Task: estimate the WC result for ordered Sc₀.₅In₀.₅N in C2/c.
Answer: volume 12.1 Å³ per atom

Measurements on NiO (Fm-3m) find a volume of 9.11 Å³/atom (diffraction).
Task: estimate the SevenNet-l3i5 (machine-learned potential) result for nickel(II) oxide in P4₂/mmc.
Answer: volume 11.4 Å³ per atom

In experiments on unstrained CuCr2Se4 (Fd-3m), the volume is 19.72 Å³/atom (293 K, diffraction).
Task: estimate the CHGNet 0.3.0 (machine-learned potential) result for spinel CuCr₂Se₄ (-0.8% [001] uniaxial strain).
Answer: volume 20.2 Å³ per atom

Q: What does DFT (PBEsol) give for InAuPdSn in P3m1?
A: The volume is 20.8 Å³ per atom.

Task: estimate the DFT (PBE) result for ordered Cd₀.₅Hg₀.₅Se in P4̄m2.
Answer: volume 30.4 Å³ per atom

Task: estimate the PET-OMAD-S (machine-learned potential) result for W3Cu in P2/m.
Answer: volume 14.8 Å³ per atom

In experiments on CuBiSCl2 (Cmcm), the volume is 21.81 Å³/atom (diffraction).
Task: estimate the DFT (PBEsol) result for CuBiSCl₂ in Cmcm (remark: doubtful: it relaxed to a cell whose proportions differ from the given one's by over 8%).
Answer: volume 21.0 Å³ per atom

In the lab, unstrained AlN (P63mc) shows a volume of 10.43 Å³/atom (diffraction).
Task: estimate the r²SCAN+D3(BJ) result for wurtzite aluminum nitride (-0.5% biaxial strain parallel to (0001)).
Answer: volume 10.3 Å³ per atom